DFT results

According to HSE06, a sheet of 4H-SnS2 (space group P63mc) (2 layers) has an EA of 5.00 eV. Experiment gives SnS2 (P-3m1) an electron affinity of 4.16 eV (single crystal, 300 K, slight surface contamination, possible band bending, XPS and IPES).

According to PBEsol, the (110) surface of rock-salt ZnO (space group Fm-3m) (7.7 Å film) (remark: doubtful: it includes the strain energy of another functional's geometry) has a specific surface energy of 1.66 J m-2.

At the HSE06 level, the (100) facet of PbGeSSe (space group #31) (4.1 Å thick film) shows a calculated VBM–CBM gap of 1.73 eV.

At the PBEsol level, the (110) facet of chalcopyrite copper aluminum telluride (8.5 Å thick film) shows a calculated VBM–CBM gap of 0.85 eV. Experimentally, bulk CuAlTe2 (chalcopyrite, I-42d) has a band gap of 2.06 eV (300 K).

At the r²SCAN+D3(BJ) level, Bi substituting for W (next to 3 S and 3 Se) in W2SSe3 (space group P3m1) (1 in 8) shows a net magnetic moment of the simulation cell (spin only) of 1 Bohr magnetons and a maximum site-projected spin moment of 0.224 Bohr magnetons.

At the MACE-MPA-0 (machine-learned potential) level, PtAu (space group #166) shows a volume per atom of 16.7 Å³/atom.

According to HSE06, a substitutional Ga impurity at the Pb site (Ga_{Pb}) in nadorite (PbSbO2Cl) (substitution level 1/6) (remark: doubtful) has a calculated widest band gap in the vicinity of the Fermi level of 1.651 eV.

At the PET-OMAD-S (machine-learned potential) level, the (10-10) surface of wurtzite GaN (space group P63mc) (8.3 Å film) shows a specific surface energy of 1.69 J m-2.

At the LDA level, Na2BiSbO6 (space group #146) (remark: doubtful: it includes the strain energy of another functional's geometry) shows a ΔE_mix vs. R-3 NaSbO3 and R-3 NaBiO3 of 2.041 meV atom⁻¹.

According to SevenNet-l3i5 (machine-learned potential), a neutral Al vacancy (site 3 of 3) in Ga3Al3NAs5 (space group Pmm2) (24-atom cell, from the pure elements) has an E_f of 2.52 eV.

According to PBEsol, wurtzite cadmium sulphide (space group #186) has a calculated VBM–CBM gap of 0.95 eV. In experiments on it, the band gap is 2.5 eV.

At the PBEsol level, TaNbV2O10 (space group #75) shows an a of 6.789 Å and a unit-cell parameter c of 4.001 Å.

At the LDA level, InAlSb2 (space group #156) shows a calculated widest band gap in the vicinity of the Fermi level of 0.341 eV and a calculated HOMO-LUMO gap of 0.341 eV.

At the rev-vdW-DF2 level, a sheet of GeSb2Te4 (GST124) (space group #160) (1-layer) (remark: doubtful) shows an EA of 4.95 eV.

According to rev-vdW-DF2, a sheet of Ge2SeTe (space group #26) (thickness of 3 layers) (remark: doubtful: the cells may differ in a second way, such as a distortion that only some of them made, so their differences needn't come from the stated change) has a cleaving energy of 0.42 J m-2.

At the PBE+D3(BJ) level, a sheet of InSb3SeTe5 (space group #6) (thickness of 2 layers) shows a cleaving energy of 0.46 J m-2.

According to PET-OMat-S (machine-learned potential), neutral N at an interstitial site (N_{i}) in W2B (ditungsten boride) (space group #140) (24-atom supercell at -2% equibiaxial strain parallel to (001), B-rich growth conditions) has an E_f of 2.38 eV.

According to PBEsol, a neutral Si vacancy defect (Va_{Si}) (site 3 of 7) in VW4Ge3Si7 (space group #8) (30-atom host supercell) has an average outward displacement of the defect's nearest neighbors of -0.023 Å and a largest host-atom relaxation distance of 0.134 Å.

At the PBEsol level, a (110) film of LaAlGe (lanthanum aluminum germanide) (t ≈ 8 Å, outermost Al atoms replaced with Sn) shows an average nearest-neighbor distance ⟨dNN⟩ of 2.696 Å, a geometric thickness (center to center of the outermost atoms) of 6.426 Å and a dNN between a substituted site and the rest of the film of 2.644 Å.

At the r2SCAN level, the (11-20) facet of LaY (space group #156) (3.7 Å thick film) (remark: doubtful: this method may have relaxed the cell to another structure than the given one) shows a DOS near EF (about ±0.2 eV) of 2.712 states/eV per atom.

According to PET-OMat-S (machine-learned potential), KPbP (space group Imma) has a θD from elastic constants of 173.7 K.

According to PBEsol, cubic triniobium tin has a formation energy per atom of -0.22 eV per atom. In experiments on NbSn0.3333 (alloy, Pm-3n), the formation enthalpy is -21.59 kJ/mol (298 K, Knudsen effusion mass spectrometry at high temperature).

According to MACE-MPA-0 (machine-learned potential), a neutral Al vacancy defect (Vac_{Al}) in Al2Pd3 (space group #139) (25-atom host supercell, Al-rich regime) has an E_f of 2.16 eV.

According to r²SCAN+rVV10, the (111) facet of K2PtCl6-type Rb2WCl6 (22.7 Å thick film) has an E_vac − EF of 4.09 eV.